DFT (PBE) run on Cs2HfS3 [P21/m], (010) surface, 7.7 Å film finished: E_vac − E_CBM = 1.73 eV
DFT (PBEsol) run on BInNSb [P3m1], (11-20) surface plane, 3.6 Å slab finished: E_vac − E_CBM = 3.86 eV
HSE06@PBE run on rock salt MgO, (001) surface plane, 10.5 Å slab finished: E_vac − E_CBM = 1.30 eV [expt.: MgO (Fm-3m): electron affinity 1 eV]
PBEsol+D3 run on ordered Mg0.25Cd0.75S [P2_1/m], (010) surface plane, 3.8 Å slab finished: E_vac − E_CBM = 4.09 eV
HSE03 run on O2Sn [Pbca], (010) surface plane, 9.7 Å slab finished: E_vac − E_CBM = 6.20 eV [expt.: O2Sn (rutile, P42/mnm): electron affinity 4.5 eV (approximate, from conduction band minimum versus vacuum)]
DFT (PBEsol) run on Sr2HfSnO6 [I4/m], (100) surface, 8.7 Å film finished: E_vac − E_CBM = 3.38 eV
DFT (PBEsol) run on AlGaNP [Cm], (010) surface plane, 7.0 Å slab finished: E_vac − E_CBM = 3.95 eV
DFT-LDA run on 3R-MoS2 [R3m], sheet, 2 layers (remark: doubtful) finished: E_vac − E_CBM = 4.21 eV [expt.: MoS2 (P63/mmc): electron affinity 4 eV]
DFT (PBE) run on tetragonal LaOCl [P4/nmm], (100) surface, 8.1 Å film finished: E_vac − E_CBM = 1.21 eV
r2SCAN meta-GGA run on wurtzite HgSe, (11-20) surface plane, 4.4 Å slab finished: E_vac − E_CBM = 4.01 eV
DFT (PBEsol) run on orthorhombic N2SiZn [Pna2_1], (100) surface plane, 5.2 Å slab finished: E_vac − E_CBM = 3.32 eV
DFT (PBEsol) run on hexagonal GeO2, (0001) surface plane, 5.7 Å slab finished: E_vac − E_CBM = 6.05 eV
HSE06@PBE run on cubic SrF2 [Fm-3m], (111) surface, 13.5 Å film finished: E_vac − E_CBM = 1.14 eV
vdW-DF-cx run on wurtzite GaN, (10-10) surface plane, 8.3 Å slab finished: E_vac − E_CBM = 4.15 eV [expt.: electron affinity 4.06 eV ((10-10) face, scanning tunnelling spectroscopy in vacuum)]
HSE06@PBE run on ε-InSe, 2D sheet, 3L finished: E_vac − E_CBM = 4.44 eV [expt.: InSe (layered, R3m): electron affinity 4.45 eV (few layers)]
PBE+D3 run on ordered AlP0.5As0.5 [P3m1], (11-20) surface plane, 7.9 Å slab finished: E_vac − E_CBM = 3.71 eV
DFT-LDA run on S3SnSr [Pnma], (010) surface plane, 5.8 Å slab finished: E_vac − E_CBM = 4.88 eV
vdW-DF-cx run on sinoite (N2OSi2), (010) surface plane, 5.5 Å slab finished: E_vac − E_CBM = 3.91 eV
HSE06@PBE run on ordered Cs0.5K0.5F [P4/mmm], (110) surface plane, 8.8 Å slab finished: E_vac − E_CBM = 0.69 eV
WC run on zinc blende Si0.5Ge0.5, (110) surface plane, 5.9 Å layer with hydrogen surface passivation finished: E_vac − E_CBM = 3.13 eV
r2SCAN meta-GGA run on ordered Sn0.25Ge0.75 [R3m], (11-20) surface plane, 8.5 Å layer with hydrogen surface passivation finished: E_vac − E_CBM = 3.75 eV
DFT (PBE) run on BrGe2P, neutral P-on-Br antisite defect in a sheet, in-plane strain εxx = εyy = +2%, 32 atoms per cell (remark: doubtful) finished: E_vac − E_CBM = 4.69 eV
rev-vdW-DF2 run on Sb2SeTe2 [R3m], 2D sheet, layer number N = 1 (remark: doubtful) finished: E_vac − E_CBM = 4.35 eV
DFT (PBE) run on BiSb [R3m], (11-20) surface plane, 11.2 Å slab finished: E_vac − E_CBM = 4.26 eV